First-principles data

compound, symmetry, theory, formation energy from the elements [eV/atom], experiment
Ruddlesden-Popper Sr2TiO4, I4/mmm, r2SCAN meta-GGA, -3.36, "formation enthalpy = -2288 kJ/mol (298 K, Kubaschewski's thermochemical tables)"
CaMgAl, Imma, r2SCAN+rVV10, -0.21, -
Ba₁₀Cu₅O₁₇, Immm, r2SCAN meta-GGA, -2.10, -
CeCu₂Si₂, I4/mmm, r2SCAN meta-GGA, -0.61, -
Mg₇Al₂₂O₄₀, Cm, r2SCAN meta-GGA, -3.24, -
MgIn2SnN4, I-42m, r2SCAN meta-GGA, -0.28, -
kappa-phase Zr₉Mo₄O₃, -, r2SCAN meta-GGA, -1.18, -
Nd₂Hf₃O₈Cl₂, Pbcn, r2SCAN+rVV10, -3.59, -
Y6In3O, Cmc21, r2SCAN meta-GGA, -0.98, -
Pr₂RhB₁₀, Pbam, r2SCAN meta-GGA, -0.62, -
SrCaSi, Pnma, LAK, -0.47, -
SrAg₂Ge₂, I4/mmm, r2SCAN meta-GGA, -0.37, -
orthorhombic calcium zirconate, Pnma, HSE06 hybrid DFT, -3.42, "formation enthalpy = -1776 kJ/mol (powder, 298.15 K, hydrofluoric acid solution calorimetry)"
Mg4Rh3Ag, R-3m, r2SCAN meta-GGA, -0.44, -
V2AlC MAX phase, P63/mmc, MS2, -0.53, "formation enthalpy = -188.3 kJ/mol (298 K, from measured equilibrium temperature)"
LiMn2P5O16, Pc, r2SCAN+U, -2.38, -